{"formula": "Al2GaN3", "sg": "Immm", "xc": "AM05", "theoretical band-gap energy [eV]": 2.63, "experimental value": "Al2GaN3 (alloy, P63mc): band gap = 4.87 eV (film, optical transmittance and reflectance)"}
{"formula": "Li3Sb", "sg": "Fm-3m", "case": "-1.5% uniaxial strain along [111]", "xc": "PBE", "theoretical band-gap energy [eV]": 0.63, "experimental value": "unstrained Li3Sb (β, Fm-3m): band gap = 1.25 eV"}
{"formula": "zincblende Si0.5Ge0.5", "sg": "F-43m", "case": "(001)-plane biaxial strain: -2.4%", "xc": "PBEsol", "theoretical band-gap energy [eV]": 0.19, "experimental value": "Si0.5Ge0.5 (alloy, amorphous): optical gap = 1.45 eV (film, hydrogenated a-Si,Ge:H, about 50 at.% Ge, glow discharge, Tauc plot)"}
{"formula": "CsCl-type LaHg", "sg": "Pm-3m", "xc": "rSCAN", "theoretical band-gap energy [eV]": 0.00}
{"formula": "lime (calcia)", "xc": "PBE", "theoretical band-gap energy [eV]": 3.63, "experimental value": "band gap = 6.9 eV (rocksalt)"}
{"formula": "hexagonal diamond elemental silicon", "sg": "P6_3/mmc", "case": "uniaxially strained by +2.4% along [11-20], zero transverse strain", "xc": "HSE06", "theoretical band-gap energy [eV]": 0.70, "experimental value": "unstrained Si (4H, P63/mmc): optical gap = 1.2 eV (single crystal)"}
{"formula": "tetragonal InBN2", "sg": "P-4m2", "xc": "B3LYP", "theoretical band-gap energy [eV]": 2.46}
{"formula": "cubic caesium calcium bromide", "xc": "PBEsol", "theoretical band-gap energy [eV]": 4.39}
{"formula": "zinc-blende AlP", "sg": "F-43m", "xc": "GW (G0W0@PBEsol)", "theoretical band-gap energy [eV]": 2.37, "experimental value": "band gap = 2.45 eV (zincblende, 298 K, indirect)"}
{"formula": "Na", "sg": "P63/mmc", "xc": "PBE", "theoretical band-gap energy [eV]": 0.00, "experimental value": "Na (phase not stated): band gap = 0 eV (a metal, no gap)"}
{"formula": "orthorhombic BAl2P3", "sg": "Imm2", "xc": "HSE06@PBE", "theoretical band-gap energy [eV]": 1.55}
{"formula": "AgCuSn2", "sg": "Pmm2", "xc": "PBE", "theoretical band-gap energy [eV]": 0.00}